Computed values

SrNdCuS3 (Pnma) | r²SCAN+rVV10 | rigidity modulus: 34 GPa | elastic modulus (E): 85 GPa
MgCoP4O12 (C2/c) | r²SCAN+U | ρ: 3.11 g/cc | energy relative to competing phases: -3 meV atom⁻¹
pyrite-type magnesium ditelluride | HSE06 hybrid DFT | calculated energy gap: 1.82 eV
scheelite-type lutetium arsenate | r2SCAN meta-GGA | cell volume per atom: 11.2 Å^3/atom; vs experiment: LuAsO4 (I41/amd): volume = 12.53 Å³/atom (diffraction)
ScTaC(01-13) slab (P3m1) | r²SCAN+rVV10 | γ_surf: 2.17 J/m²
FeNi2 (I41/amd) | r2SCAN meta-GGA | magnetic moment per atom: 1.48 μB/atom; vs experiment: FeNi2 (alloy, Fm-3m): saturation moment per atom = 1.444 μB (2 K, SQUID)
Ga2AlN3 (Imm2) | DFT (PBEsol) | heat of formation: -0.87 eV/atom
zinc-blende ZnS (F-43m), (110) surface | the study of adsorption in HSE06+D4 (starting from r²SCAN's structures) | HSE06+D4 adsorption energy of oxygen: 2.50 eV | HSE06+D4 adsorption energy of sulfur: 0.83 eV | oxygen adsorption energy minus sulfur adsorption energy using HSE06 with the D4 dispersion correction: 1.664 eV